| Formula | Space group | Case | Method | Remark | Result | observed |
|---|---|---|---|---|---|---|
| Ti$_{6}$V$_{3}$WSi$_{6}$ | P312 | - | PET-MAD-S 1.6 (machine-learned potential) | - | speed of sound (shear waves, polycrystal) 4.304 km/s; elastic-constant Debye temperature T$_{D}$ 581.9 K | - |
| PbMgSeTe | R3m | (11-20) surface, 8.5 Å film | PBE | - | E$_{vac}$ − E$_{VBM}$ 5.08 eV | - |
| LuN | - | (001) film, about 10 Å thick, with La for the outermost Lu | PBE | doubtful | calculated bandgap 0.00 eV | - |
| TiMo2SnS8 | C2/m | - | PET-MAD-S 1.6 (machine-learned potential) | - | cell volume per atom 20.4 A^3/atom | - |
| Pt | Fm-3m | neutral Pt vacancy, 27-atom cell, from the pure elements | r2SCAN | - | formation energy 0.62 eV | Pt (Fm-3m): vacancy formation energy = 30 kcal/mol (average of experimental values) |
| CdHg$_{2}$Te$_{3}$ | Cm | cadmium-site zinc, 1 in 5 | PBE0 | - | calculated widest DOS gap near the Fermi level E$_{F}$ 1.282 eV; calculated energy gap between occupied and unoccupied states 1.282 eV | - |
| CoAuPb$_{4}$ (100) | I422 | 13.8 Å film | SevenNet-l3i5 (machine-learned potential) | - | γ$_{surf}$ 0.14 J m-2 | - |
| BaCuCoAs$_{2}$ | I$\bar{4}$m2 | - | PBE | - | ΔE$_{f}$ -0.50 eV/atom | - |
| SnPtSe$_{4}$ | C2/m | - | PET-OMat-S (machine-learned potential) | doubtful: it includes the strain energy of another functional's geometry | ΔE$_{f}$ -0.36 eV/atom | - |
| TaWS$_{4}$ | - | tantalum-site niobium in a sheet, 1 in 6 | PBEsol | - | cell parameter a 3.232 Å; unit-cell parameter b 5.613 Å; distance between the outermost atomic planes 3.124 Å; avg. dopant–NN distance (6 neighbors) 2.447 Å; per-atom area change ΔA/A$_{0}$ 0.025 % | - |
| chalcopyrite AgGaS$_{2}$ | I$\bar{4}$2d | neutral gallium vacancy defect, 32-atom cell | PBE | doubtful | total spin moment m$_{s}$ of the cell 0.286 Bohr magnetons; largest on-site spin moment 0.026 Bohr magnetons | - |
| Cs$_{2}$PbGeIBr$_{5}$ | I4mm | - | PET-OMat-S (machine-learned potential) | doubtful: the cell and its end members may not have kept one structure | Cs$_{2}$PbGeI$_{6}$–Cs$_{2}$PbGeBr$_{6}$ mixing energy (Fm$\bar{3}$m endmembers as reference) 3.236 meV per atom | - |
| rock-salt BaSe (001) | - | 6.6 Å film | TPSS | doubtful: it includes the strain energy of another functional's geometry | γ$_{surf}$ 0.25 J m-2 | - |
| δ-MoN | P6$_{3}$mc | nitrogen-site carbon (site 2 of 2), 1 in 16 | PBEsol | - | electronic density of states near the Fermi level (within about 0.4 eV) 0.427 states/eV per atom | - |
| M-YTaO$_{4}$ | - | - | r2SCAN | - | cell parameter a 6.989 Å; unit-cell parameter b 10.97 Å; c-axis lattice parameter 5.059 Å | b = 10.931 Å (powder X-ray diffraction, on the paper's own axes) |
| Ca$_{2}$Cl$_{3}$Br (11$\bar{2}$0) | P$\bar{6}$m2 | 11.8 Å film | PBEsol | - | average nearest-neighbor distance 2.640 Å; slab thickness d between the centres of the outermost atoms 10.92 Å; shortest interatomic contact 2.546 Å | - |
| In$_{2}$Ga$_{3}$AlN$_{6}$ | P3m1 | neutral antisite aluminum on the indium sublattice (site 2 of 2), 36-atom cell, from the pure elements | PBE+D3(BJ) | doubtful: it includes the strain energy of another functional's geometry | formation energy -3.80 eV | - |
| InLiO | P4/mmm | indium-site zinc, under -1.5% of biaxial strain in the (001) plane (on the ordered crystal's own axes), 1 in 8 | PET-OMAD-S (machine-learned potential) | - | substitution energy E$_{sub}$ -0.11 eV | - |
| CuInO$_{2}$ | R3m | - | SevenNet-0 (machine-learned potential) | - | ΔE$_{f}$ -0.92 eV/atom | - |
| Ni$_{2}$MnIn | Fm$\bar{3}$m | - | AM05 | - | electronic density of states near the Fermi level (within about 0.2 eV) 0.691 states/eV per atom; mean Fermi speed 4.643 10⁵ m/s; spin polarization around the Fermi energy -33.73 %; largest on-site spin moment 3.550 Bohr magnetons | ordered moment = 3.7 μB (for Mn, 15 K, XMCD) |
| Ga$_{3}$AlIn$_{2}$Sb$_{6}$ | Cm | - | r2SCAN | - | crystallographic density D$_{x}$ 6.665 g/cm^3; average nearest-neighbor distance 2.840 Å; cell parameter a 6.339 Å; unit-cell parameter b 17.02 Å; c-axis lattice parameter 6.367 Å; interaxial angle β in the conventional cell 119.8 degrees | - |
| SiS$_{2}$ | P2$_{1}$/c | - | HSE06@PBE | - | calculated direct band gap 4.130 eV | - |
| Li$_{2}$ZnCl$_{4}$ | I4$_{1}$/amd | - | PBEsol | - | cell parameter a 7.238 Å; c-axis lattice parameter 10.23 Å | - |
| Zr$_{2}$CN (11$\bar{2}$0) | R$\bar{3}$m | 8.2 Å film | PBEsol | - | electronic density of states near the Fermi level (within about 0.2 eV) 0.265 states/eV per atom | - |